First-principles data

MoAu2 (Fd-3m) by r2SCAN-L → V/N 17.9 Å3/atom
tetragonal Ni$_2$Si$_2$Y (I4/mmm), -1% (110) biaxial strain by DFT-LDA → mean density of states in a window of roughly ±0.2 eV centred on E$_F$ 0.599 states/eV per atom, E$_{strained}$ − E$_{unstrained}$ 2.389 meV/atom, average in-plane stress (σ$_{xx}$ + σ$_{yy}$)/2 (tensile > 0) -2.717 GPa
NaAgSe (P63/mmc) by DFT-LDA (remark: without LO-TO splitting) → ω$_{max}$(Γ) 201 1/cm
tetragonal AgCl$_7$Cs$_2$ (I4/mmm), [001] axis strained uniaxially by +0.8% by DFT-LDA → computed E$_{gap}$ 0.61 eV
monoclinic HgNa$_2$S$_3$SiTe (Cm) by r²SCAN (remark: without LO-TO splitting) → ω$_{max}$(Γ) 539 1/cm
tetragonal BiHfZn (P4/nmm) by HSE → ΔE$_f$ -0.23 eV/atom
cubic RuTiVW (F-43m) by GGA-PBEsol (remark: without LO-TO splitting) → ω$_{max}$(Γ) 303 1/cm
orthorhombic MnAlGe (manganese aluminum germanide) (Pnma) by GGA-PBEsol (remark: without LO-TO splitting) → ω$_{max}$(Γ) 442 1/cm
rhombohedral Al$_2$Cd$_3$Se$_6$ (R3) by SevenNet-0 (machine-learned potential) → ΔE$_f$ -0.71 eV/atom
Rb2SnTeO6 (R3) by GGA-PBEsol (remark: doubtful) → hole effective mass (harmonic mean over directions) 4.644 m_e
enargite-type copper thiophosphate, +0.8% (001) biaxial strain by GGA-PBEsol → V/N 16.9 Å3/atom [measured: unstrained Cu3PS4 (Pmn21): volume = 17.52 Å³/atom (diffraction)]
tetragonal CHfNTi (P4mm) by MACE-MPA-0 (machine-learned potential) → ΔE$_f$ -1.37 eV/atom
tetragonal KLi$_2$O$_4$V (I-42m) by r2SCAN+rVV10 (remark: doubtful) → hole effective mass (harmonic mean over directions) 2.824 m_e
orthorhombic CInTi$_3$ (Cmmm), at the lattice parameters of Ti$_3$InN by r²SCAN → mean nearest-neighbor separation 2.245 angstrom, average C-site bond length (6 nearest neighbors) 2.093 angstrom
rhombohedral Al$_4$Ga$_3$P$_6$Sb (R3m) by PET-MAD-S 1.6 (machine-learned potential) (remark: without LO-TO splitting) → ω$_{max}$(Γ) 464 1/cm
3R-tungsten disulfide, +1.2% (0001) biaxial strain by rev-vdW-DF2 → lattice strain perpendicular to the (0001) planes -0.697 %
CaCAs2 (R-3m) by DFT-LDA → lowest optical phonon frequency at Γ (imaginary shown as negative) 96.27 1/cm
tetragonal TiZr$_2$ (I4/mmm) by r²SCAN → density 5.920 g/cm³, mean nearest-neighbor separation 3.017 angstrom, a-axis length 3.023 angstrom, lattice parameter c 14.14 angstrom, average Ti-site bond length (12 nearest neighbors) 3.019 angstrom
Li3AlGa2O6 (C2/m) by HSE → electron effective mass 0.46 m_e
orthorhombic Au$_3$BMg (Amm2) by GGA-PBEsol → ΔE$_f$ 0.06 eV/atom
tetragonal GeNaO$_4$Sc (I-4) by SevenNet-l3i5 (machine-learned potential) → Hill shear modulus 17.79 GPa, isotropic Young's modulus in the Voigt–Reuss–Hill (VRH) scheme 46.29 GPa, c$_{11}$ 53.01 GPa, c$_{12}$ 24.38 GPa, c$_{13}$ 34.17 GPa, c$_{33}$ 62.74 GPa
BaZnSn (P63/mmc) by optB88-vdW → V/N 31.6 Å3/atom [measured: volume = 31.37 Å³/atom (diffraction)]
tetragonal Al$_4$AsN$_2$P (P-42m) by DFT-LDA → mean density of states in a window of roughly ±0.2 eV centred on E$_F$ 0.169 states/eV per atom
pyrochlore calcium pyrotantalate by DFT-LDA → computed E$_{gap}$ 2.38 eV